{"compound": "monoclinic KAl2VO6", "space_group": "No. 15", "method": "r2SCAN meta-GGA", "volume [Å³ per atom]": 13.6}
{"compound": "rhombohedral CsHoIn2Br6", "space_group": "No. 146", "method": "r2SCAN+rVV10", "volume [Å³ per atom]": 37.7}
{"compound": "trigonal Sr3Ga2NbO9", "space_group": "No. 164", "method": "r2SCAN meta-GGA", "volume [Å³ per atom]": 12.2}
{"compound": "RaBrF", "space_group": "P4/nmm", "method": "r2SCAN+rVV10", "volume [Å³ per atom]": 27.0}
{"compound": "tetragonal Ba8Bi5At", "space_group": "No. 82", "method": "r2SCAN+rVV10", "volume [Å³ per atom]": 43.0}
{"compound": "orthorhombic Nb6VAu", "space_group": "No. 65", "method": "r2SCAN meta-GGA", "volume [Å³ per atom]": 17.3}
{"compound": "monoclinic Sr3UO2(TeO3)4", "space_group": "No. 15", "method": "r2SCAN meta-GGA", "volume [Å³ per atom]": 17.6, "experimental value": "volume = 17.24 Å³/atom (193 K, diffraction)"}
{"compound": "triclinic C16H10S2", "space_group": "No. 2", "method": "r2SCAN+rVV10", "volume [Å³ per atom]": 11.1}